DFT results

In the lab, C6H2B2Cl2O4 (P-1) shows a volume of 13.04 Å³/atom (100 K, diffraction). Within r2SCAN+D3(BJ), C$_{6}$H$_{2}$B$_{2}$Cl$_{2}$O$_{4}$ (P$\bar{1}$) is found to have a cell volume per atom of 12.8 Å³/atom.

Ba$_{2}$OsN$_{2}$ (I4/mmm) was studied in r2SCAN, where its crystal density equals 7.153 g/cm3, its average nearest-neighbor distance equals 2.240 Å, its length of lattice vector a equals 4.205 Å, its unit cell dimension c equals 12.94 Å and its mean bond length between the Os site and its 2 nearest neighbours equals 1.822 Å.

Within PBEsol, RuAgCo (Pmm2) (on the lattice of RuIrCo) is found to have a magnetic moment per atom of 0.53 μ_B/atom.

When WSSe (alloy, P63/mmc) is measured, the optical gap is 1.77 eV (1 layer, micro-photoluminescence peak). Within GLLB-SC, WSSe (P3m1) (-0.75% equibiaxial strain in (0001)) is found to have a computed direct band gap of 1.169 eV.

BeSnPSb (Cc) was studied in PBEsol, where its cell volume per atom equals 23.2 Å³/atom.

Within WC, Ba2PbS3 (P-3m1) is found to have a bulk modulus K of 51 GPa.

Within MACE-MPA-0 (machine-learned potential), VS (I41md) is found to have a bulk modulus K of 162 GPa.

TaW$_{2}$S$_{4}$Se$_{2}$ (Cm) was studied in r2SCAN+D3(BJ) (remark: doubtful: it includes the strain energy of another functional's geometry), where its formation enthalpy equals -0.94 eV atom⁻¹.

Within GFN1-xTB (tight binding), CoPtNi2Si4 (Pm) (+2% uniaxial strain along [100]) (remark: doubtful: it relaxed to a cell whose proportions differ from the given one's by over 8%) is found to have a strain-induced change in total energy of 2.019 meV/atom and a uniaxial stress σ (positive in tension) of 2.343 GPa.

Within HSE06+D3(BJ), Hf$_{2}$S$_{2}$SeTe (Cm) (at 1 gigapascals) (remark: doubtful) is found to have a computed direct band gap of 0.517 eV.

C$_{8}$H$_{8}$Br$_{4}$ (P2$_{1}$/c) (+1.5% equibiaxial strain in (001)) was studied in rVV10, where its directional harmonic mean hole mass ⟨1/m$_{h}$*⟩⁻¹ equals 1.524 mₑ, its strain-induced change in total energy equals 0.474 meV/atom and its average of the two in-plane principal stresses (tension taken as positive) equals 0.368 GPa.

Within PET-OMat-S (machine-learned potential), GeC (P3m1) is found to have a formation enthalpy of 0.79 eV atom⁻¹.